Simulation summary

* boron nitride (BN) (No. 187), freestanding sheet, 3L: DFT-LDA ionization energy 6.1 eV
* MgCdTe2 (R3m), (11-20) surface, 13.9 Å film: DFT (PBE) ionization energy 5.5 eV
* 1T-hafnium disulfide, freestanding sheet, 2L: vdW-DF2 ionization energy 6.8 eV
* (11-20) B₃As₂Sb surface (No. 156), t_film = 7.0 Å: HSEsol ionization energy 5.5 eV
* HfSSe (No. 8), freestanding sheet, 1L nanosheet: DFT-LDA ionization energy 5.9 eV
* ordered MoS₁.₅Se₀.₅ (No. 12), freestanding sheet, 1L nanosheet: DFT-LDA (remark: doubtful) ionization energy 6.3 eV
* platinum disulfide (PtS₂) (No. 164), freestanding sheet, 4L: HSE06 hybrid DFT ionization energy 5.8 eV
* 2H-SnS2 (P-3m1), sheet, 4 layers: HSE06@PBE ionization energy 7.2 eV; vs measured: SnS2 (P-3m1): ionisation energy 6.44 eV (single crystal, 300 K, slight surface contamination, possible band bending, XPS)
* Pb4SO3, sheet: DFT (PBE) ionization energy 4.1 eV
* ordered GaP₀.₅As₀.₅, (100)-oriented film, film thickness ca. 8 Å, Miller–Bravais indices {11-20} in the hexagonal parent, Sb substitution at the outermost As positions: DFT (PBE) ionization energy 5.1 eV
* AlBN2, (11-20) film, about 7 Å thick, with Sb for the outermost N: DFT (PBE) ionization energy 4.9 eV
* InAlO3 (P63/mmc), (10-10) surface, 11.3 Å film: PBE0@PBE ionization energy 7.2 eV
* GeAsSe (No. 52), freestanding sheet, 3L: PBE+D3(BJ) ionization energy 5.5 eV
* (110) zinc blende gallium arsenide surface, t_film = 8.0 Å: HSE06@PBE ionization energy 5.3 eV; vs measured: ionisation energy 5.56 eV ((110) face)
* SrBiS2F (P4/nmm), sheet, 1 layer: DFT-LDA ionization energy 5.4 eV
* HfO2 (Pca21), (100) surface, 5.3 Å film: DFT (PBE) ionization energy 7.2 eV
* VCrP₂Se₈ (No. 5), freestanding sheet, 1L nanosheet: r2SCAN+rVV10 ionization energy 5.5 eV
* SiCO4 (C2221), (110) surface, 4.4 Å film: PBE+D3(BJ) ionization energy 8.2 eV
* SnPt₂S₂TeSe₃, freestanding sheet: HSE06 hybrid DFT (remark: doubtful) ionization energy 6.1 eV
* lithium arsenide (Li₃As) (No. 221), (111) face, t_film = 4.5 Å: DFT (PBEsol) ionization energy 4.2 eV
* (010) TiGeO₄ surface (No. 65), t_film = 16.3 Å: HSE03 ionization energy 8.6 eV
* (100) GeSiN₂O surface (No. 4), t_film = 9.6 Å: DFT (PBEsol) ionization energy 6.8 eV
* ferroelectric LiTaO3 (R3c), (11-20) surface, 5.1 Å film: DFT (PBE) ionization energy 6.4 eV
* In2GaAs2Sb (Imm2), (100) surface, 8.6 Å film: vdW-DF2 ionization energy 5.0 eV